Calculations on rhombohedral Co3RuSi4 [R3, no. 146] with PBEsol yield a density of states within about 0.2 eV of the Fermi level of 0.604 states/eV per atom, a spin polarisation near the Fermi level of -36.73 % and a largest spin moment on one atom of 0.249 μB. With PBEsol, we obtain for Sn3GeO8 [Pmmm] a computed band gap of 0.4 eV. With MACE-MPA-0 (machine-learned potential), we obtain for HoCoCd2Ga3 [P-4m2] (+1.5% biaxial strain in the (001) plane) a volume of 20 Å³/atom. Calculations on cubic Cl6Rb2W [Fm-3m, no. 225] (2 GPa) with r²SCAN yield a volume of 25 Å³/atom. When Cl6Rb2W (Fm-3m) at ambient pressure is measured, the volume is 27.42 Å³/atom (293 K, diffraction).